DFT results

Crystal, Space group, System, Functional, Remark, Result, experiment
monoclinic InGa2P2Sb, "Cm, no. 8", -, DFT-LDA, -, density of states within about 0.4 eV of the Fermi level 0.071 states/eV per atom, -
B2 RuAl, Pm-3m, -, r2SCAN meta-GGA, -, density of states within about 0.4 eV of the Fermi level 0.743 states/eV per atom; shear modulus (Hill average) 118.3 GPa; Young's modulus (Hill average) 301.4 GPa; elastic constant C11 352.1 GPa; elastic constant C12 158.2 GPa; elastic constant C44 135.1 GPa, "shear modulus 106 GPa (polycrystal, experimental column of Table 8), Young's modulus 271 GPa (polycrystal, experimental column of Table 8)"
Cu10InSn, C2/m, -, vdW-DF3-opt2, -, density of states within about 0.4 eV of the Fermi level 0.286 states/eV per atom, -
Pd6CuAu2Zn3, Cmmm, -, r2SCAN+SOC, -, density of states within about 0.4 eV of the Fermi level 0.264 states/eV per atom, -
monoclinic Rh10SnPb, "C2/m, no. 12", +2% uniaxial deformation along [100], WC, -, density of states within about 0.4 eV of the Fermi level 1.278 states/eV per atom, -
tetragonal ScZrRuPt, "I-4m2, no. 119", -, DFT-LDA, -, density of states within about 0.4 eV of the Fermi level 0.709 states/eV per atom, -
tetragonal TiNb2Ni2Ru, "I4/mmm, no. 139", -, HSE12s, -, density of states within about 0.4 eV of the Fermi level 0.583 states/eV per atom, -
monoclinic Ba2SrAu3O6, "C2/m, no. 12", -, DFT-LDA, -, density of states within about 0.4 eV of the Fermi level 1.035 states/eV per atom; energy of mixing from BaAuO2 and SrAuO2 in the R-3m structure 1.379 meV/atom, -
tetragonal Ni2VSi3, "P-4m2, no. 115", -, AM05, -, density of states within about 0.4 eV of the Fermi level 0.654 states/eV per atom, -
trigonal LiHfSe2, "P-3m1, no. 164", -, AM05+SOC, -, density of states within about 0.4 eV of the Fermi level 0.375 states/eV per atom, -
triclinic TaNbTiSnS8, "P-1, no. 2", -, MN15-L, -, density of states within about 0.4 eV of the Fermi level 0.415 states/eV per atom, -
trigonal Sn2WMoSe8, "P3m1, no. 156", at the lattice parameters of Sn2WMoS8, r2SCAN+SOC, -, density of states within about 0.4 eV of the Fermi level 0.236 states/eV per atom, -
monoclinic In3GaAs2NSb, "Cm, no. 8", -, SCAN+rVV10, -, density of states within about 0.4 eV of the Fermi level 0.180 states/eV per atom, -
rhombohedral PdCu3, "R-3m, no. 166", -, DFT-LDA, -, density of states within about 0.4 eV of the Fermi level 0.374 states/eV per atom, -
orthorhombic Fe4Pd3Pt, "C222, no. 21", -, DFT (PBEsol), -, density of states within about 0.4 eV of the Fermi level 0.955 states/eV per atom; spin polarisation near the Fermi level -64.93 %; shear modulus (Hill average) 72.53 GPa; Young's modulus (Hill average) 194.5 GPa; highest zone-centre vibration of the computed cell 235.1 cm⁻¹; largest spin moment on one atom 2.939 μB, -
monoclinic InTaSe4, "P2/c, no. 13", -1% uniaxial deformation along [100], rev-vdW-DF2, -, density of states within about 0.4 eV of the Fermi level 0.221 states/eV per atom, -
monoclinic InGaAlBSb4, "Pm, no. 6", -, WC, -, density of states within about 0.4 eV of the Fermi level 0.091 states/eV per atom, -
Mo5Si, Cmmm, -, HSE06 hybrid DFT, -, density of states within about 0.4 eV of the Fermi level 0.631 states/eV per atom; highest zone-centre vibration of the computed cell 320.5 cm⁻¹, -
trigonal Mg3LaAl8, "P3m1, no. 156", -, DFT-LDA, -, density of states within about 0.4 eV of the Fermi level 0.427 states/eV per atom, -
monoclinic VSn3S5Se3, "Pm, no. 6", -, r2SCAN+rVV10, -, density of states within about 0.4 eV of the Fermi level 0.201 states/eV per atom; spin polarisation near the Fermi level 72.78 %; largest spin moment on one atom 1.219 μB, -
orthorhombic Au2NiAg3In2, "C222, no. 21", -, WC, -, density of states within about 0.4 eV of the Fermi level 0.402 states/eV per atom, -
tetragonal CrRh2Sn, "I4/mmm, no. 139", "[110] axis strained by +2%, remaining dimensions unchanged", TM, -, density of states within about 0.4 eV of the Fermi level 0.554 states/eV per atom; largest spin moment on one atom 2.909 μB, -
cubic Ba3GaO, "Pm-3m, no. 221", -, DFT (PBEsol), -, density of states within about 0.4 eV of the Fermi level 0.807 states/eV per atom; highest zone-centre vibration of the computed cell 289.2 cm⁻¹, -
Fe2AlV, Cmmm, -, r2SCAN meta-GGA, "doubtful: the average over energy may be far from the value at the Fermi level itself, and can even change the other way", density of states within about 0.4 eV of the Fermi level 0.600 states/eV per atom, -